Simulation summary

[HSE06 hybrid DFT] chalcopyrite zinc germanium phosphide (space group I-42d), temperature: 300, grain: 20: lattice thermal conductivity along c at 300 K by the Boltzmann equation in HSE06 = 42.05 W/(m K) [observed: thermal conductivity = 36 W/(m K) (along c, 300 K)]
[HSE06 hybrid DFT] Sr2GeSe2S2 (space group Ama2), temperature: 300: lattice thermal conductivity along c at 300 K by the Boltzmann equation in HSE06 = 0.79 W/(m K)
[HSE06 hybrid DFT] chalcopyrite cadmium tin phosphide (space group I-42d), temperature: 300: lattice thermal conductivity along c at 300 K by the Boltzmann equation in HSE06 = 20.42 W/(m K) [observed: thermal conductivity = 14 W/(m K) (chalcopyrite, 300 K)]
[HSE06 hybrid DFT] Mg2ZnS3 (space group Cc), temperature: 300: lattice thermal conductivity along c at 300 K by the Boltzmann equation in HSE06 = 13.71 W/(m K)
[HSE06 hybrid DFT] LaPdBi (space group F-43m), temperature: 300: lattice thermal conductivity along c at 300 K by the Boltzmann equation in HSE06 = 3.44 W/(m K)
[HSE06 hybrid DFT] chalcopyrite BeSiAs2 (space group I-42d), temperature: 300: lattice thermal conductivity along c at 300 K by the Boltzmann equation in HSE06 = 140.45 W/(m K)
[HSE06+D3] Mg2Al2S5 (space group P-3m1), temperature: 300: lattice thermal conductivity along c at 300 K by the Boltzmann equation in HSE06 = 2.19 W/(m K)
[HSE06 hybrid DFT] trirutile magnesium bismuthate, temperature: 300: lattice thermal conductivity along c at 300 K by the Boltzmann equation in HSE06 = 15.09 W/(m K)
[HSE06 hybrid DFT] Nd2MgNiO6 (space group R-3), temperature: 300: lattice thermal conductivity along c at 300 K by the Boltzmann equation in HSE06 = 2.57 W/(m K)
[HSE06 hybrid DFT] trisodium oxybromide (Na3OBr) (space group Pm-3m), temperature: 300: lattice thermal conductivity along c at 300 K by the Boltzmann equation in HSE06 = 1.99 W/(m K)
[HSE06 hybrid DFT] thiospinel ZnCo2S4, temperature: 300: lattice thermal conductivity along c at 300 K by the Boltzmann equation in HSE06 = 30.76 W/(m K)
[HSE06 hybrid DFT] Sc2SeS2 (space group Fddd), temperature: 300: lattice thermal conductivity along c at 300 K by the Boltzmann equation in HSE06 = 4.86 W/(m K)
[HSE06 hybrid DFT] CaCdZn2Se4 (space group I-42m), temperature: 300: lattice thermal conductivity along c at 300 K by the Boltzmann equation in HSE06 = 3.04 W/(m K)
[HSE06 hybrid DFT] AgCuHgSiS4 (space group Pc), temperature: 300: lattice thermal conductivity along c at 300 K by the Boltzmann equation in HSE06 = 0.90 W/(m K)
[HSE06+D3] tin sesquioxide (Sn2O3) (space group P21/c), temperature: 300: lattice thermal conductivity along c at 300 K by the Boltzmann equation in HSE06 = 13.67 W/(m K), rise in the lattice thermal conductivity in HSE06 at 300 K with one isotope of each element = 2.9 %
[HSE06 hybrid DFT] PbZrO4 (space group P2/c), temperature: 300: lattice thermal conductivity along c at 300 K by the Boltzmann equation in HSE06 = 11.34 W/(m K)
[HSE06 hybrid DFT] BaAuO2 (space group C2/m), temperature: 300: lattice thermal conductivity along c at 300 K by the Boltzmann equation in HSE06 = 2.86 W/(m K)
[HSE06 hybrid DFT] K2ThTe3 (space group C2/m), temperature: 300: lattice thermal conductivity along c at 300 K by the Boltzmann equation in HSE06 = 0.64 W/(m K)
[HSE06+D3] silicon monoselenide (SiSe) (space group Cmc21), temperature: 300: lattice thermal conductivity along c at 300 K by the Boltzmann equation in HSE06 = 14.54 W/(m K)
[HSE06 hybrid DFT] MgS (space group F-43m), temperature: 300: lattice thermal conductivity along c at 300 K by the Boltzmann equation in HSE06 = 42.28 W/(m K)
[HSE06 hybrid DFT] Zn2SnGeN4 (space group Pc), temperature: 300: lattice thermal conductivity along c at 300 K by the Boltzmann equation in HSE06 = 48.20 W/(m K), rise in the lattice thermal conductivity in HSE06 at 300 K with one isotope of each element = 6.6 %
[HSE06 hybrid DFT] In4SbP3 (space group Amm2), temperature: 300: lattice thermal conductivity along c at 300 K by the Boltzmann equation in HSE06 = 15.59 W/(m K)
[HSE06 hybrid DFT] Mg4HgS5 (space group Cmc21), temperature: 300: lattice thermal conductivity along c at 300 K by the Boltzmann equation in HSE06 = 6.19 W/(m K)
[HSE06 hybrid DFT] BaGeTeO6 (space group P312), temperature: 300: lattice thermal conductivity along c at 300 K by the Boltzmann equation in HSE06 = 4.26 W/(m K)
[HSE06+D3] orthorhombic silicon disulfide, temperature: 300: lattice thermal conductivity along c at 300 K by the Boltzmann equation in HSE06 = 37.93 W/(m K)
[HSE06 hybrid DFT] ilmenite NaSbO3 (space group R-3), temperature: 300: lattice thermal conductivity along c at 300 K by the Boltzmann equation in HSE06 = 3.03 W/(m K)
[HSE06 hybrid DFT] ZnBe3Te4 (space group P-43m), temperature: 300: lattice thermal conductivity along c at 300 K by the Boltzmann equation in HSE06 = 25.66 W/(m K)
[HSE06 hybrid DFT] NaMgSb (space group P4/nmm), temperature: 300: lattice thermal conductivity along c at 300 K by the Boltzmann equation in HSE06 = 1.51 W/(m K)
[HSE06 hybrid DFT] Pb2YSbO6 (space group C2/c), temperature: 300: lattice thermal conductivity along c at 300 K by the Boltzmann equation in HSE06 = 1.54 W/(m K)
[HSE06 hybrid DFT] aluminum niobate (AlNbO4) (space group P2/c), temperature: 300, grain: 20: lattice thermal conductivity along c at 300 K by the Boltzmann equation in HSE06 = 12.63 W/(m K) [observed: AlNbO4 (C2/m): thermal conductivity = 2 W/(m K) (polycrystal, 90.6% dense, 298 K, laser flash with DSC heat capacity)]
[HSE06 hybrid DFT] Y2ZrO5 (space group Pnma), temperature: 300: lattice thermal conductivity along c at 300 K by the Boltzmann equation in HSE06 = 1.76 W/(m K)
[HSE06 hybrid DFT] Ag2ZnSiS4 (space group Pc), temperature: 300: lattice thermal conductivity along c at 300 K by the Boltzmann equation in HSE06 = 0.85 W/(m K)